{"compound": "wurtzite BN", "system": "under biaxial strain of +2.4% in the (0001) plane", "expt.": "unstrained BN (F-43m): volume = 5.91 Å³/atom (diffraction)", "method": "revPBE+D3", "volume [Å³/atom]": 6}
{"compound": "SnSi2", "space_group": "P-3m1", "method": "PET-OMAD-S (machine-learned potential)", "energy of formation [eV/atom]": 0.2}
{"compound": "ScGe2SbSe5", "system": "two-dimensional crystal, +3% equibiaxial in-plane strain", "method": "PET-OMat-S (machine-learned potential)", "energy relative to the unstrained cell [meV/atom]": 11.41, "mean in-plane stress, positive in tension [N/m]": 3.773}
{"compound": "brookite TiO2", "space_group": "Pbca", "system": "+1.6% biaxial strain in the (010) plane, other dimensions held", "method": "MACE-MPA-0+D3(BJ) (machine-learned potential)", "energy relative to the unstrained cell [meV/atom]": 7.154, "mean in-plane stress, positive in tension [GPa]": 6.317}